Formula & Symmetry & Case & Functional & Remark & Result & experiment \\
\hline
PdNi & P3̄m1 & - & MACE-MPA-0 (machine-learned potential) & - & lowest optical phonon at the zone centre (negative if imaginary) 64.21 cm⁻¹ & - \\
beta-silicon nitride & P6₃/m & substitutional oxygen impurity at the nitrogen site (site 1 of 2), 1/16 substitution & DFT (PBE) & doubtful & net spin moment of the cell 0.108 μB; largest spin moment on one atom 0.006 μB & - \\
CdCl2-type cadmium(II) bromide & - & neutral cadmium vacancy, 36-atom simulation cell, Br-rich chemical potentials & MACE-MPA-0+D3(BJ) (machine-learned potential) & - & defect formation energy -0.43 eV & - \\
SnSi₂Ge₃ & P3m1 & (112̄0) slab, 6.0 Å slab, dangling bonds saturated with H & DFT-LDA & - & distance between the film's outermost nuclei other than H 4.288 Å; shortest distance between two atoms other than H 2.367 Å & - \\
FeB-type TiSi & Pnma & (001) surface, 9.9 Å film & r2SCAN+rVV10 & doubtful: it includes the strain energy of another functional's geometry & surface energy 2.80 J/m2 & - \\
Ga5AlN3P3 & P3m1 & C substituting for N (next to 4 Ga), 1 in 12 & r2SCAN+rVV10 & - & substitution energy 1.34 eV & - \\
ScSbSTe₂ & R3m & atomically thin sheet, 1 monolayer & DFT-LDA & doubtful & electron affinity 3.41 eV & - \\
Zr3CN2 & P-1 & P substituting for C, 1 in 4 & DFT (PBEsol) & doubtful: it includes the strain energy of another functional's geometry & substitution energy 1.18 eV & - \\
fcc nickel & - & - & revPBE & - & density of states within about 0.2 eV of the Fermi level 1.601 states/eV per atom; mean Fermi velocity 2.971 10⁵ m/s; spin polarisation near the Fermi level -79.45 %; largest spin moment on one atom 0.658 μB & ordered moment 0.6 μB (for Ni, reduced to saturation at 0 K) \\
Zr2SiGe & P21/m & (010) surface, 7.7 Å film & DFT (PBE) & - & work function 3.53 eV & - \\
diiron boride & I4/mcm & - & DFT (PBEsol) & - & volume 8.6 Å³/atom & volume 9.24 Å³/atom (diffraction) \\
VWTa₂Ge₂Si₆ & I4mm & - & DFT (PBE) & doubtful: it includes the strain energy of another functional's geometry & energy of formation -0.30 eV/atom & - \\
BiSb₃Se₂Te₄ & - & neutral selenium vacancy (next to 1 Bi and 5 Sb) in a sheet, 20 atoms per supercell & DFT (PBE) & - & ionization energy 4.44 eV & - \\
In₂TeSe & Cm & - & PBE+D3(BJ) & - & mean distance from Te to its 3 nearest neighbours 2.842 Å & - \\
Zr₃TaC₄ & R3̄m & neutral zirconium vacancy (site 2 of 2), 32 atoms per supercell & r2SCAN meta-GGA & - & density of states within about 0.4 eV of the Fermi level 0.254 states/eV per atom & - \\
Zr₂NbCN₂ & Imm2 & (010) slab, 6.8 Å thick layer & r2SCAN meta-GGA & doubtful & density of states within about 0.2 eV of the Fermi level 0.253 states/eV per atom & - \\
RuNi₂Si₆ & P3̄m1 & - & PET-OMat-S (machine-learned potential) & - & energy of formation -0.35 eV/atom & - \\
zinc silicate & I4̄2d & substitutional gallium impurity at the silicon site, 1/4 substitution & DFT-LDA & doubtful: it includes the strain energy of another functional's geometry & substitution energy 5.41 eV & - \\
Ge₄Si₃C & R3m & - & r2SCAN meta-GGA & - & density of states within about 0.4 eV of the Fermi level 0.058 states/eV per atom & - \\
rutile titania & - & neutral oxygen vacancy, 24 atoms per supercell & r2SCAN meta-GGA & - & largest spin moment on one atom 0.342 μB & - \\
YSc₃InN₅ & Cm & neutral scandium vacancy (site 2 of 3), 30 atoms per supercell & DFT (PBE) & doubtful: the moment doesn't fit the electron count, so bands are partly filled on this k-mesh & net spin moment of the cell 1.749 μB; largest spin moment on one atom 0.300 μB & - \\
FeCoNi & I4mm & (110) slab, 5.2 Å thick layer & DFT (PBEsol) & - & work function 4.83 eV & - \\
NiCuAl & P3m1 & (112̄0) slab, 6.6 Å thick layer & DFT (PBEsol) & - & work function 4.50 eV & - \\
GeBiSb₃Te₇ & P3m1 & neutral tellurium vacancy (site 6 of 7), 36-atom host supercell, chemical potentials taken from the elemental phases & WC & doubtful: it includes the strain energy of another functional's geometry & defect formation energy 2.01 eV & - \\
La₂Pd₄CdPb & P3̄m1 & (101̄0) slab, 8.1 Å thick layer & DFT (PBE) & - & density of states within about 0.2 eV of the Fermi level 0.671 states/eV per atom & - \\
FeGa & Pm3̄m & (110) slab, 8.1 Å thick layer & DFT-LDA & - & density of states within about 0.2 eV of the Fermi level 1.059 states/eV per atom; spin polarisation near the Fermi level -39.52 %; largest spin moment on one atom 2.252 μB & - \\
Al3BiAsSb & P3m1 & Pb substituting for Al (next to 1 As and 3 Sb), 1 in 12 & HSE06 hybrid DFT & doubtful & net spin moment of the cell 0.000 μB; largest spin moment on one atom 0.000 μB & - \\
MgTiAgTl & - & (110) film, about 10 Å thick, with Ga for the outermost Tl & DFT (PBE) & - & spin polarisation near the Fermi level 16.83 %; largest spin moment on one atom 0.689 μB & - \\
HfZr₃O₈ & I4̄2m & substitutional yttrium impurity at the zirconium site (site 2 of 2), 8.33% Y substitution & DFT (PBEsol) & doubtful: the moment doesn't fit the electron count, so bands are partly filled on this k-mesh & net spin moment of the cell 0.771 μB; largest spin moment on one atom 0.038 μB & - \\
α-beryllium bromide & - & substitutional selenium impurity at the bromine site, 1/20 substitution & r2SCAN+rVV10 & - & net spin moment of the cell 1 μB; largest spin moment on one atom 0.511 μB & - \\
MgCdZnO₃ & P3m1 & - & DFT (PBE) & - & lattice constant a 3.140 Å; lattice constant c 7.804 Å; density 6.234 g/cm³; mean distance to the nearest neighbour 2.194 Å; shortest distance between two atoms 2.150 Å & - \\
tungsten disulphide & P6₃/mmc & atomically thin sheet, 1 monolayer & DFT-LDA & - & ionization energy 5.93 eV & WS2 (R3m): ionisation energy 5.74 eV (film, 1 layer) \\